Computed values

* monoclinic lithium metatitanate: DFT-r2SCAN shear modulus G 80 GPa, elastic modulus 196 GPa
* Ac5Se4Si (I4/m): r²SCAN+rVV10 shear modulus G 34 GPa, elastic modulus 87 GPa
* L21 AlCo2Mn: DFT-r2SCAN shear modulus G 118 GPa, elastic modulus 295 GPa
* hexagonal vanadium disilicide: DFT-r2SCAN shear modulus G 163 GPa, elastic modulus 379 GPa [observed: shear modulus = 147.9 GPa (single crystal, Hill average of measured single-crystal elastic constants), Young's modulus = 331 GPa]
* LiInSiO4 (Pnma): DFT-r2SCAN shear modulus G 64 GPa, elastic modulus 161 GPa
* Al3Nb2Pd (P6_3/mmc): DFT-r2SCAN shear modulus G 108 GPa, elastic modulus 267 GPa
* CrIrO4 (Cmmm): DFT-r2SCAN shear modulus G 114 GPa, elastic modulus 299 GPa
* InSb3Te6 (P21/m): r²SCAN+rVV10 shear modulus G 8 GPa, elastic modulus 20 GPa
* AlMnSi (I4mm): DFT-r2SCAN shear modulus G 154 GPa, elastic modulus 363 GPa
* DyKTe2 (R-3m): DFT-r2SCAN shear modulus G 20 GPa, elastic modulus 49 GPa
* BCoFe (Ima2): DFT-r2SCAN shear modulus G 145 GPa, elastic modulus 367 GPa
* La5Cu6 (Cmmm): DFT-r2SCAN shear modulus G 11 GPa, elastic modulus 31 GPa
* α-molybdic oxide: r²SCAN+D4 shear modulus G 45 GPa, elastic modulus 106 GPa
* Bi3S3Se (P2_1/m): r²SCAN+rVV10 shear modulus G 15 GPa, elastic modulus 40 GPa
* Mn2O7Y2 (Fd-3m): r²SCAN+rVV10 shear modulus G 123 GPa, elastic modulus 310 GPa
* Al2B2Co3 (Cmmm): DFT-PBEsol shear modulus G 100 GPa, elastic modulus 257 GPa